DFT results

| compound | symmetry | case | functional | result | measured |
|---|---|---|---|---|---|
| ReSi2 | I4/mmm | - | r²SCAN, from the Fermi surface | direction-averaged plasma frequency 6.44 eV | - |
| IrCaSi | Pnma | spin-orbit: if heavy | Ziman's formula (on r²SCAN's electron-phonon coupling, with PBEsol's spin-orbit correction) | temperature coefficient of the phonon-limited resistivity at 300 K (r2SCAN, with any spin-orbit correction) 0.373 % per K | - |
| Ti2V7Ag3Cd4 | P4/mmm | spin-orbit: if heavy | anisotropic Eliashberg theory in r²SCAN | r2SCAN superconducting critical temperature from the anisotropic Eliashberg equations with any spin–orbit coupling (SOC) correction applied 25.0 K | - |
| NdSr3O4 | P2/c | - | r²SCAN+rVV10 | ρ_calc 5.91 g/cm3; ΔE vs. competing phases 41 meV/atom; density of states at the Fermi level 0.20 per eV per atom | - |
| TiSrO3 | R3c | - | r2SCAN | magnetic moment per atom 0.00 μB per atom | - |
| InN | P3m1 | - | r2SCAN | atomic volume 14.4 Å³/atom | InN (P63mc): volume 15.39 Å³/atom (diffraction) |
| BiY3LaTe3 | Pm-3m | - | r2SCAN | magnetic moment per atom 0.00 μB per atom | - |
| TiO2 | Fd-3m | - | r2SCAN | ρ_calc 1.82 g/cm3; ΔE vs. competing phases 137 meV/atom; cohesion energy 6.64 eV/atom | TiO2 (phase not stated): cohesive energy 435 kcal/mol; TiO2 (rutile, P42/mnm): density 4.3 g/cm³ (298 K) |